PET-OMAD-S (machine-learned potential) gives ordered Hg0.5Mg0.5S [#123] (remark: without LO-TO splitting) a highest-frequency Γ mode without LO–TO splitting of 278 cm-1.

DFT-LDA gives ScYN2 [#123] a softest optical mode frequency at q = 0 (negative if unstable) of -141.6 cm-1.

r2SCAN meta-GGA gives ordered AlSb0.75P0.25 [#215] a cell volume per atom of 27.0 Å³ per atom.

DFT (PBEsol) gives CrPt2CoO4 [P-1] (+2.4% biaxial strain in the (010) plane, other dimensions held) a net spin moment of 0.00 μB/atom.

HSE06 hybrid DFT gives CuMnO2 [#12] (+5.4% shear strain between [001] and [010]) (remark: not the ground state) a maximum site-projected spin moment of 3.347 μB. In the lab, unstrained CuMnO2 (C2/m) shows an ordered moment of 3.03 μB (for Mn, 4 K, neutron powder diffraction).

DFT (PBE) gives CaMnBiBr [#25] (remark: not the ground state) a net spin moment of 1.23 μB/atom.

r2SCAN meta-GGA predicts that RuRh [#5] (at 4 GPa) has a maximum distance from Ru to its first-shell neighbors of 2.701 Å and a relative volume change of -1.233 %.

DFT (PBE) gives BaSrTi2O6 [Imm2] (remark: doubtful: it includes the strain energy of another functional's geometry) a ΔH_f of -3.08 eV atom⁻¹.

DFT (PBE) predicts that WReS3Se [#156] (remark: doubtful: it includes the strain energy of another functional's geometry) has a ΔH_f of -0.48 eV atom⁻¹.

SevenNet-l3i5 (machine-learned potential) gives Ba3Zr2S7 [I4/mmm] a ΔH_f of -1.87 eV atom⁻¹.

DFT (PBEsol) predicts that PbCaHf2O6 [#123] has an electron band mass of 0.62 m_0.

r2SCAN meta-GGA gives RbNaSe [#216] a cell volume per atom of 35.8 Å³ per atom.